Simulation summary

Pt5Ni3 (space group P4/mmm), NSP calculation by PBEsol => cell parameter a 2.713 Å, cell length c 14.46 Å, ρ 17.97 g cm⁻³, average distance from each atom to its closest neighbor 2.584 Å
Cs2MnF6 (caesium hexafluoromanganate(IV)) (space group P-3m1) by PBEsol => cell parameter a 6.060 Å, cell length c 4.991 Å, ρ 4.548 g cm⁻³, average distance from each atom to its closest neighbor 2.100 Å, shortest Cs nearest-neighbour distance 3.073 Å, maximum first-shell Cs–neighbour separation r_max 3.200 Å; vs experimental value: Cs2MnF6 (K2PtCl6 type, Fm-3m): density = 4.068 g/cm³ (X-ray density)
Sc5PdGa4 (space group P4/mmm) by PBEsol => cell parameter a 3.323 Å, cell length c 16.32 Å, ρ 5.622 g cm⁻³, average distance from each atom to its closest neighbor 2.857 Å
Rb2K2ZnP2 (space group R-3m) by HSE06 => cell parameter a 5.846 Å, cell length c 26.08 Å, ρ 2.430 g cm⁻³, average distance from each atom to its closest neighbor 2.862 Å, shortest Zn nearest-neighbour distance 2.216 Å, maximum first-shell Zn–neighbour separation r_max 2.216 Å
Ba2ZnTeO6 (space group R-3m) by HSE06 => cell parameter a 5.829 Å, cell length c 28.72 Å, ρ 6.646 g cm⁻³, average distance from each atom to its closest neighbor 2.115 Å; vs experimental value: a = 5.824, c = 28.692 Å (12-layer polytype, powder, 295 K, X-ray diffraction)
SO2Cl2 (space group Fdd2), at 2 GPa by HSE06+D3 => cell parameter a 9.923 Å, lattice parameter b 14.43 Å, cell length c 5.349 Å, ρ 2.340 g cm⁻³, average distance from each atom to its closest neighbor 1.633 Å, shortest O nearest-neighbour distance 1.407 Å
RhNi (space group I41/amd) by r2SCAN => cell parameter a 3.616 Å, cell length c 7.457 Å, ρ 11.01 g cm⁻³, average distance from each atom to its closest neighbor 2.557 Å
Zn4SSe3 (space group Amm2) by r2SCAN => cell parameter a 3.960 Å, lattice parameter b 7.917 Å, cell length c 11.19 Å, ρ 5.020 g cm⁻³, average distance from each atom to its closest neighbor 2.395 Å
8H-zinc(II) sulfide by HSE06 => cell parameter a 3.833 Å, cell length c 25.07 Å, ρ 4.058 g cm⁻³, average distance from each atom to its closest neighbor 2.348 Å, shortest Zn nearest-neighbour distance 2.347 Å, maximum first-shell Zn–neighbour separation r_max 2.352 Å; vs experimental value: a = 3.82, c = 24.96 Å (8H); ZnS (phase not stated): density = 4.1 g/cm³
In2Ga2N3As (space group P3m1), -0.8% uniaxial deformation along [0001] by r2SCAN => cell parameter a 3.576 Å, cell length c 11.61 Å, ρ 6.280 g cm⁻³, average distance from each atom to its closest neighbor 2.066 Å, shortest N nearest-neighbour distance 1.931 Å, maximum first-shell N–neighbour separation r_max 2.177 Å
MoB3 (molybdenum triboride) (space group R-3m) by r2SCAN => cell parameter a 5.209 Å, cell length c 9.362 Å, ρ 5.815 g cm⁻³, average distance from each atom to its closest neighbor 1.872 Å
Ni3Al5 (space group C2/m) by r2SCAN => cell parameter a 10.53 Å, lattice parameter b 2.808 Å, cell length c 8.737 Å, ρ 4.995 g cm⁻³, average distance from each atom to its closest neighbor 2.461 Å, ∠(a, c) of the conventional cell 126.8 °